crystal  symmetry  system  experiment  theory  remark  result
Zn2CuPt9  P4/mmm  substitutional gold on the zinc site (Au_Zn), with 12.5% gold  -  vdW-DF2  -  DOS within ~0.4 eV of E_F 0.794 states/eV per atom
Mg4La2IrCu  Amm2  neutral Ir-on-Mg antisite (next to 1 Cu, 2 Ir, 5 La and 4 Mg), 24-atom cell  -  r2SCAN+D3(BJ)  -  DOS within ~0.4 eV of E_F 0.569 states/eV per atom
rhombohedral LaFeO3  R-3c  -  -  r2SCAN meta-GGA  -  unit-cell parameter a 5.611 Å; unit cell dimension c 13.44 Å
(11-20)-oriented Ga3Ba2Si surface  P-6m2  6.5 Å thin film  -  HSE06 hybrid DFT  doubtful: it includes the strain energy of another functional's geometry  surface energy γ 0.78 J m⁻²
Al5W  P6322  substitutional rhenium on the tungsten site (Re_W), sublattice concentration 1/6  -  AM05  -  DOS within ~0.4 eV of E_F 0.202 states/eV per atom
AlSi2O6  C222  substitutional germanium on the aluminum site (Ge_Al), sublattice concentration 1/4  -  r2SCAN meta-GGA  doubtful  energy of substitution 1.53 eV
(110)-oriented RhTa5 surface  P4/mmm  6.9 Å thin film  -  HSE06 hybrid DFT  -  DOS within ~0.2 eV of E_F 0.812 states/eV per atom
Sn2InAg7Au2  Amm2  neutral tin vacancy (V_Sn) (next to 6 Ag, 2 In and 4 Sn), 36-atom simulation cell, with respect to the elemental phases  -  r2SCAN meta-GGA  doubtful  defect formation enthalpy ΔH_f -0.99 eV
(010)-oriented ZnCd2MgO4 surface  C2/m  6.3 Å thin film  -  DFT (PBEsol)  -  ionization energy 4.97 eV
WC-type zirconium monotelluride  -  substitutional scandium on the zirconium site (Sc_Zr), sublattice concentration 1/18  -  r2SCAN+SOC  doubtful: it includes the strain energy of another functional's geometry  energy of substitution -0.46 eV
ZrPdSi  Pnma  Ga substituting for Si, 1 in 8  -  DFT-LDA  doubtful: it includes the strain energy of another functional's geometry  energy of substitution 0.93 eV
InAu4Si  P-1  neutral gold vacancy (V_Au) (site 3 of 4), 36 atoms/cell  -  HSE03  -  DOS within ~0.4 eV of E_F 0.276 states/eV per atom
Ga4In2P5Sb  Cm  substitutional tin on the gallium site (Sn_Ga) (site 4 of 4), sublattice concentration 1/12  -  HSE06 hybrid DFT  -  computed largest energy gap near the Fermi level 0.934 eV; computed gap between the highest occupied and lowest unoccupied levels 0.000 eV
silver antimony sulfide (AgSbS2)  P2/c  (001) surface, 10.8 Å thin film  -  HSEsol  -  electron affinity χ 3.90 eV
Rh2RuScB  P4/mmm  neutral hydrogen interstitial (H_i), 30 atoms/cell  -  HSE06 hybrid DFT  -  DOS within ~0.4 eV of E_F 0.356 states/eV per atom
AlInHg2Cl4  Cm  substitutional thallium on the indium site (Tl_In), sublattice concentration 1/4  -  r2SCAN meta-GGA  -  unit-cell parameter a 6.173 Å; lattice constant b 13.18 Å; unit cell dimension c 6.351 Å; ⟨d_NN⟩ (dopant site, 8-fold coordination) 3.292 Å; relative change in volume per atom 0.723 %
(11-20)-oriented NiPdF2 surface  R-3m  5.7 Å thin film  -  HSE06 hybrid DFT  doubtful: it includes the strain energy of another functional's geometry  surface energy γ 0.33 J m⁻²
CuNi6Co  P4/mmm  substitutional palladium on the nickel site (Pd_Ni) (next to 4 Co and 8 Ni), sublattice concentration 1/24  -  DFT (PBEsol)  -  energy of substitution 0.34 eV
(010)-oriented SnPb4S2Se3 surface  Cm  6.4 Å thin film  -  HSE06 hybrid DFT  -  computed band gap 1.00 eV
(10-10)-oriented CoIrNb surface  P63/mmc  10.9 Å thin film  -  DFT (PBEsol)  -  surface energy γ 2.68 J m⁻²
tetragonal TlS  I4/mcm  (100) surface, 3.8 Å film  -  DFT-LDA  -  electron affinity χ 4.55 eV
(010)-oriented BiBa2SbO6 surface  C2/m  12.0 Å thin film  -  HSE06 hybrid DFT  -  surface energy γ 0.79 J m⁻²
Al2Pt3Mg3  P63/mcm  neutral platinum self-interstitial (Pt_i), 32 atoms/cell  -  HSE06 hybrid DFT  -  DOS within ~0.4 eV of E_F 0.289 states/eV per atom
orthorhombic lead chloride  -  -  volume = 25.91 Å³/atom (diffraction)  HSE06 hybrid DFT  -  V/N 28.3 Å³/atom
Li7NbO6  R3  -  -  DFT-LDA  -  computed largest energy gap near the Fermi level 3.759 eV; computed gap between the highest occupied and lowest unoccupied levels 3.759 eV
Li2ReI6  P-31m  -  -  DFT (PBEsol)  not the ground state  computed band gap 0.47 eV
A15 IrCr3  -  substitutional lithium on the iridium site (Li_Ir), sublattice concentration 1/8  -  DFT (PBEsol)  -  energy of substitution 1.91 eV
Mn2CdBr6  P-31m  freestanding sheet, 2 layers thick  -  rVV10  -  electron effective mass 1.60 m0
RhAgTe4  P2/m  -  -  SevenNet-0 (machine-learned potential)  -  ΔE_f -0.25 eV/atom
Zr8N3O2  C2/m  -  -  SevenNet-l3i5 (machine-learned potential)  without LO-TO splitting  ω_max(Γ) 555 cm⁻¹
(100)-oriented In3Hf2Mg surface  Cmmm  8.3 Å thin film  -  r2SCAN+SOC  -  WF 4.15 eV
Mo10Ta  C2/m  -  -  DFT (PBEsol)  -  V/N 15.5 Å³/atom